Calculated properties

Formula, Symmetry, Case, experiment, Functional, Remark, Result
irarsite (IrAsS), P213, -, -, DFT-HSE06, -, volume 16 Å^3/atom
inverse trirutile WV2O6, -, "In_W center, 1 in 4", -, DFT-PBEsol, -, "near-Fermi-level density of states (DOS, window half-width ≈ 0.4 eV) 0.504 states/eV per atom; spin polarization near E_F 63.56 %; total magnetization of the cell 12.85 Bohr magnetons; highest spin moment of any atom 1.285 Bohr magnetons"
Cu3PSe4, Pmn21, "Ag substituting for Cu (site 1 of 2), 1 in 12", "Cu3PSe4 (Pmn21): optical gap 1.4 eV (at room temperature, by diffuse reflectance, on a powder)", DFT-r2SCAN, -, calculated largest eigenvalue gap in the neighborhood of the Fermi level 0.380 eV; calculated ε(lowest unoccupied) − ε(highest occupied) 0.380 eV
AgSbSe, Pnma, "(010)-oriented surface, 6.4 Å film", -, DFT-PBEsol, -, calculated band gap E_g 0.6 eV
Ba2HfSe4, I4/mmm, "(100)-oriented surface, 5.1 Å film", -, HISS, -, calculated band gap E_g 2.8 eV
Cu2ZrSTe2, C2/m, -, -, DFT-PBEsol, -, enthalpy of formation -0.7 eV atom⁻¹
KCaAs, P4/nmm, -, -, DFT-r2SCAN, -, electron band mass 0.27 mₑ
Au4Cu, I4/mmm, "(110) surface, 8.1 Å film", -, DFT-r2SCAN, -, "near-Fermi-level density of states (DOS, window half-width ≈ 0.2 eV) 0.298 states/eV per atom"
LiMgN, F-43m, "V_N⁰ center, 48-atom cell", -, r²SCAN+rVV10, "doubtful: the moment doesn't fit the electron count, so bands are partly filled on this k-mesh", total magnetization of the cell 0.782 Bohr magnetons; highest spin moment of any atom 0.011 Bohr magnetons
Rb2Zn3O4, C2/c, "neutral Zn vacancy (site 1 of 2), 36-atom cell", -, DD-PBE0, -, calculated largest eigenvalue gap in the neighborhood of the Fermi level 2.753 eV; calculated ε(lowest unoccupied) − ε(highest occupied) 1.229 eV; total magnetization of the cell 2 Bohr magnetons; highest spin moment of any atom 0.526 Bohr magnetons
zircon (ZrSiO4), -, -, band gap 7.1 eV (estimate from synchrotron-excited luminescence spectra), r²SCAN+rVV10, -, calculated largest eigenvalue gap in the neighborhood of the Fermi level 5.264 eV; calculated ε(lowest unoccupied) − ε(highest occupied) 5.264 eV
rutile (TiO2), -, "(001)-oriented surface, 4.4 Å film", "TiO2 (rutile, P42/mnm): mean surface energy 2.2 J/m² (calorimetry)", SevenNet-l3i5 (machine-learned potential), -, surface energy 1.8 J m-2
pyrite-type PbO2, -, "Ir_Pb center, 1 in 8", -, MACE-MPA-0 (machine-learned potential), -, energy of substitution -0.2 eV
NH4At, P-43m, -, -, r²SCAN+D3(BJ), -, enthalpy of formation -0.5 eV atom⁻¹
Ag3Cu, P-6m2, "Zn_Cu center, 1 in 9", -, DFT-r2SCAN, -, average bond length at the dopant site (12 nearest neighbors) 2.798 Å; per-atom volume change ΔV/V_0 0.468 %
LiScIrSb, F-43m, "(110)-oriented surface, 11.3 Å film", -, DFT-HSE06, doubtful: it includes the strain energy of another functional's geometry, surface energy 1.2 J m-2
Hf2NbC3, P-3m1, "Ti_Hf center, 1 in 8", -, vdW-DF-cx, doubtful: it includes the strain energy of another functional's geometry, energy of substitution 0.4 eV
Cs3RbAu2P2, Pm, "neutral Au-on-Cs antisite (site 1 of 3), 32-atom cell", -, TASK, -, calculated largest eigenvalue gap in the neighborhood of the Fermi level 1.692 eV; calculated ε(lowest unoccupied) − ε(highest occupied) 1.692 eV
Ti2I5Br, Amm2, -, -, rev-vdW-DF2, -, volume 34 Å^3/atom
Mg2SSe, I-42d, "(110) surface, 6.1 Å film", -, DFT-HSE06, -, calculated band gap E_g 3.7 eV
Ti6VRh5, C2/m, "Ni_Rh center (next to 4 Rh, 8 Ti and 2 V), 1 in 15", -, r²SCAN+rVV10, -, "near-Fermi-level density of states (DOS, window half-width ≈ 0.4 eV) 0.827 states/eV per atom"
Ho2CN2O2, P-3m1, -, -, HISS, -, magnetization M 1.1 μB/atom
Mo2SSe2Te, Cm, "two-dimensional structure, 3 layers", -, HSE06+D3, -, calculated lowest direct bandgap 1.426 eV
Fe2ZnAl, I-4m2, "(100)-oriented surface, 7.2 Å film", -, PET-OMat-S (machine-learned potential), -, surface energy 1.8 J m-2
In5GaSb6, P2, "neutral Sb vacancy (next to 4 In), 24-atom cell, from the pure elements", -, DFT-r2SCAN, -, E_f 2.6 eV
Mg2Zn4S3Se3, Cm, "V_Se⁰ center (next to 1 Mg and 3 Zn), 48-atom cell", -, DFT-PBEsol, -, calculated largest eigenvalue gap in the neighborhood of the Fermi level 1.987 eV; calculated ε(lowest unoccupied) − ε(highest occupied) 1.987 eV
Sc6Si2Te3Se, P-1, "neutral Se-on-Te antisite (site 1 of 2), 36-atom cell", -, WC, -, "near-Fermi-level density of states (DOS, window half-width ≈ 0.4 eV) 0.385 states/eV per atom"
SrMgAg2In2, P-3m1, -, -, DFT-PBEsol, -, compression modulus 50 GPa
YCuP, I41md, "(110)-oriented surface, 5.5 Å film", -, r²SCAN+SOC, -, surface energy 1.4 J m-2
Fe3Sn, Fm-3m, "Zn_Fe center (next to 4 Fe and 4 Sn), 8.33% Zn", -, DFT-PBEsol, -, lattice constant a 5.969 Å; average bond length at the dopant site (8 nearest neighbors) 2.627 Å; per-atom volume change ΔV/V_0 2.082 %
Pt4S3Se5, Pm, -, -, r²SCAN-L, doubtful: it includes the strain energy of another functional's geometry, enthalpy of formation -0.4 eV atom⁻¹
AgBC4N4, P-43m, "Cr_B center, 1 in 4", -, WC, -, total magnetization of the cell 3 Bohr magnetons; highest spin moment of any atom 2.749 Bohr magnetons